Calculated properties

FeRh₃Y₂ (P6₃/mmc) was studied in r2SCAN, where its crystallographic density Dx equals 8.57 g/cc, its energy relative to competing phases equals 36 meV atom⁻¹, its crystal binding energy relative to isolated atoms equals 5.52 eV atom⁻¹ and its total density of states (TDOS) at EF equals 0.62 per eV per atom. Within PBE, CaSbScTe (R3m) is found to have an enthalpy of formation of -1.2 eV atom⁻¹. Within PBE, CuGeLi₂ (F4̄3m) is found to have a crystallographic density Dx of 4.69 g/cc, an energy relative to competing phases of -32 meV atom⁻¹, a crystal binding energy relative to isolated atoms of 2.94 eV atom⁻¹ and a total density of states (TDOS) at EF of 0.26 per eV per atom. ilmenite-type BiNaO₃ was studied in HSE06, where its bulk modulus K at the HSE06 level equals 67 GPa, its shear modulus (HSE06) equals 30 GPa and its modulus of elasticity (HSE06) equals 78 GPa. Within r2SCAN, epsilon-Au₃In is found to have an enthalpy of formation of -0.1 eV atom⁻¹. Cl₆In₂Zr (Fm3̄m) was studied in PBE, where its net spin moment equals 0.0 μB/atom. ScUO4 (I4/mcm) was studied in r2SCAN (remark: the magnetic order is undecided), where its net spin moment equals 0.2 μB/atom. Ac2ZnHfO6 (I4/m) was studied in r2SCAN, where its atomic volume equals 14 Å³ per atom. HgTe₄Tl₂ (I4̄2d) was studied in r2SCAN+rVV10, where its enthalpy of formation equals -0.2 eV atom⁻¹. I₃LiMn (P6₃22) was studied in r2SCAN+U+rVV10, where its net spin moment equals 0.0 μB/atom. Within r2SCAN, Ba₂O₄V (I4/mmm) is found to have a net spin moment of 0.0 μB/atom. Within r2SCAN+rVV10, Cs₂Te₃ (Cmc2₁) is found to have an enthalpy of formation of -0.9 eV atom⁻¹. BMnNaO₃ (C2/c) was studied in r2SCAN+U, where its enthalpy of formation equals -2.3 eV atom⁻¹. C₂KPtRb (P2₁/m) was studied in r2SCAN+rVV10, where its net spin moment equals 0.0 μB/atom. Within r2SCAN, LiScTl (P-6m2) is found to have an enthalpy of formation of -0.3 eV atom⁻¹. NaZrNSe (Pmmn) was studied in r2SCAN, where its net spin moment equals 0.0 μB/atom. Fe₂Se₄Zn (I4̄) was studied in HSE06, where its calculated minimum direct band gap equals 1.99 eV and its crystallographic density Dx equals 4.78 g/cc. Within r2SCAN, AuCaLi (F4̄3m) is found to have an atomic volume of 26 Å³ per atom. Within r2SCAN, filled skutterudite As₁₂CeFe₄ (NM calculation) is found to have an enthalpy of formation of -0.3 eV atom⁻¹. Within r2SCAN, MgPH2Br (I212121) is found to have a crystallographic density Dx of 1.94 g/cc, an energy relative to competing phases of 22 meV atom⁻¹ and a crystal binding energy relative to isolated atoms of 2.87 eV atom⁻¹. Within r2SCAN, GaMn₆ScSn₅ (P6mm) is found to have a crystallographic density Dx of 7.10 g/cc, an energy relative to competing phases of 49 meV atom⁻¹, a crystal binding energy relative to isolated atoms of 3.41 eV atom⁻¹ and a total density of states (TDOS) at EF of 0.62 per eV per atom. Within r2SCAN, GaNaTe₂ (I4/mcm) is found to have a crystallographic density Dx of 4.96 g/cc, an energy relative to competing phases of 8 meV atom⁻¹ and a crystal binding energy relative to isolated atoms of 2.83 eV atom⁻¹. Within r2SCAN+rVV10, Li2MnOSe (P4/mmm) is found to have a highest magnetic moment on any atom of 3.87 μ_B, a saturation magnetisation μ_0M_s of 0.00 T and an E(lowest non-FM order) − E(FM) of -182 meV per magnetic atom. Within r2SCAN, N₂W (P6₃/mmc) is found to have an atomic volume of 10 Å³ per atom. In experiments on N2W (R-3m), the volume is 13.18 Å³/atom (diffraction).